| Crystal | Symmetry | System | lab value | Method | Remark | Result |
|---|---|---|---|---|---|---|
| BaCaAsF | P4/nmm, no. 129 | - | - | r2SCAN+SOC | - | average volume per atom 26.8 Å^3/atom |
| LaNi2P2 | I4/mmm, no. 139 | at 5 GPa | LaNi2P2 (I4/mmm) at ambient pressure: band gap 0 eV (a metal, no gap) | HSE06 | - | calculated band gap 0.00 eV |
| KBe2BO3F2 | R32, no. 155 | - | refractive index 1.401 (single crystal, at 589.3 nm, along c), size of the birefringence 0.08 (single crystal, at 200 nm) | r2SCAN+D3(BJ) | - | direction-averaged optical dielectric constant 2.147; n_avg (long-wavelength limit, mean over directions) 1.465; extraordinary minus ordinary refractive index -0.080 |
| KRbLaBiSe4 | P2/m | - | - | r2SCAN+D3(BJ)-ATM | doubtful | electron band mass 0.37 m_e |
| CaCu2P4 | I4/mmm, no. 139 | - | - | SevenNet-0 (machine-learned potential) | - | Hill-averaged shear modulus GH 11.86 GPa; Young's modulus (Voigt–Reuss–Hill average) 33.64 GPa; elastic tensor component C11 88.19 GPa; elastic tensor component C12 60.52 GPa; elastic tensor component C13 56.56 GPa; elastic tensor component C33 90.64 GPa |
| TaPt | P4/nmm, no. 129 | - | - | r2SCAN+D3(BJ) | - | average volume per atom 16.5 Å^3/atom |
| CaHfF6 | Fm-3m | - | - | LDA | doubtful: it includes the strain energy of another functional's geometry | E_f -4.04 eV atom⁻¹ |
| Sn2Cd3S2Te3 | R-3m, no. 166 | - | - | PBEsol | - | lowest optical-branch frequency at the BZ center (negative for an imaginary mode) 35.37 cm^-1 |
| CTiV | P3m1 | 1 + 1 superlattice | - | r2SCAN | - | E_f -0.64 eV atom⁻¹ |
| Na2PbGeTe3Se | Cm | - | - | PBEsol | - | K0 24 GPa |
| Lu3ZrO | Pm-3m, no. 221 | - | - | rSCAN | - | calculated band gap 0.00 eV |
| CdSeO4 | Pmn21, no. 31 | on the lattice of MgSeO4 | - | HSE06 | - | calculated lowest direct band-gap energy E_dir 4.301 eV |